Computed values

Formula; Space group; System; Functional; Remark; Result; experiment
TiYB4; P6/mmm, No. 191; -; DFT-HSE06; -; "density of states N(E) averaged over approximately E_F ± 0.2 eV 0.206 states/eV per atom; isotropic shear modulus μ (Hill approximation) 227.6 GPa; Young's modulus E in the Hill approximation 504.2 GPa; elastic constant C11 551.2 GPa; elastic constant C12 33.70 GPa; elastic constant C13 81.63 GPa"; -
SnNi4Ag; F-43m, No. 216; -; PBEsol+SOC; -; calculated energy band gap 0.0 eV; -
BeHgZnS3; Imm2; +0.75% biaxial strain in the (100) plane; DFT-HSE06; -; calculated smallest direct gap 2.296 eV; -
InCuAg; I4mm, No. 107; -4.5% biaxial (100) strain at constant perpendicular cell length; DFT-HSE06; -; "density of states N(E) averaged over approximately E_F ± 0.2 eV 0.187 states/eV per atom; ⟨v_F⟩ 14.21 10⁵ m/s; strain energy 47.68 meV/atom; average in-plane stress (tensile positive) -11.32 GPa"; -
SnCu; P6/mmm; -; GAM; -; calculated energy band gap 0.0 eV; -
HfSrO3; Cmcm, No. 63; -1% biaxial strain parallel to (001); DFT-PBEsol; -; "strain energy 2.492 meV/atom; average in-plane stress (tensile positive) -2.950 GPa"; -
Au2InAg; Pmm2, No. 25; -; DFT-r2SCAN; -; "density 13.51 g cm⁻³; mean NN distance 2.819 Å; lattice parameter a 3.483 Å; length of lattice vector b 3.826 Å; cell length c 5.688 Å; average distance from the Au site to the atoms in its nearest-neighbour shell 3.067 Å"; -
ZnGa2Se2; R-3m; -; DFT-r2SCAN; -; "directionally averaged hole effective mass (harmonic mean) 0.852 m0; isotropic shear modulus μ (Hill approximation) 9.78 GPa; Young's modulus E in the Hill approximation 24.85 GPa; Hill-averaged Poisson ratio 0.271"; -
MnTi3Nb2; R-3m, No. 166; -; DFT-r2SCAN; -; density of states N(E) averaged over approximately E_F ± 0.2 eV 0.761 states/eV per atom; -
CdTiSeO6; P312; -; mTASK; doubtful; directionally averaged hole effective mass (harmonic mean) 1.860 m0; -
Ta2YLaO8; C2, No. 5; -; PBE0-1/3; -; "calculated smallest direct gap 7.456 eV; isotropic shear modulus μ (Hill approximation) 72.86 GPa; Young's modulus E in the Hill approximation 189.1 GPa; Hill-averaged Poisson ratio 0.298; speed of sound (longitudinal, polycrystalline) 5.731 km/s; polycrystalline transverse sound velocity 3.075 km/s"; -
ordered Si0.5Sn0.5; Cm, No. 8; pressure: 3 GPa; DFT-r2SCAN; -; density of states N(E) averaged over approximately E_F ± 0.2 eV 0.035 states/eV per atom; -
InCu2Ag3; P-6m2, No. 187; -; DFT-HSE06; -; calculated energy band gap 0.0 eV; -
Rh2Ir7; P-31m, No. 162; -; MACE-MPA-0 (machine-learned potential); -; formation energy 0.0 eV per atom; -
Cd2Sr2BaO5; C2/m, No. 12; -; r2SCAN+D3(BJ)-ATM; -; "relative permittivity ε_r (electronic contribution, averaged over directions) 4.343; polarization-averaged long-wavelength refractive index 2.084"; -
Al3P2As; I-4m2, No. 119; -; DFT (LDA); -; directionally averaged hole effective mass (harmonic mean) 0.300 m0; -
t-HfO2; -; -; DFT-HSE06; -; calculated smallest direct gap 6.451 eV; HfO2 (phase not stated): smallest direct gap 5.9 eV
InZnF5; C2/c, No. 15; -; DFT (LDA); -; effective mass of electrons 0.42 m0; -
RuRh2; Immm, No. 71; in the Rh2Ni lattice; r2SCAN-L; -; "density of states N(E) averaged over approximately E_F ± 0.2 eV 0.897 states/eV per atom; ⟨v_F⟩ 5.141 10⁵ m/s"; -
Zn3BaO4; Cmmm, No. 65; -; HSE12s; -; min. optical phonon freq. at Γ (imag. as negative) -74.24 1/cm; -
IrV; Pm-3m, No. 221; -; HISS; -; average volume per atom 14 Å3/atom; IrV (P4/mmm): volume 14.00 Å³/atom (diffraction)
TaRuZnNi; Pmmm; -; DFT-PBEsol; -; incompressibility 225 GPa; -
RhPtScMg; F-43m, No. 216; -; DFT-PBEsol; -; "⟨v_F⟩ 4.101 10⁵ m/s; isotropic shear modulus μ (Hill approximation) 40.21 GPa; Young's modulus E in the Hill approximation 110.5 GPa; elastic constant C11 165.5 GPa; elastic constant C12 135.7 GPa; elastic constant C44 76.00 GPa"; -
ordered Sc0.5In0.5N; R-3m, No. 166; pressure: 15 GPa; DFT-r2SCAN; -; calculated smallest direct gap 3.387 eV; -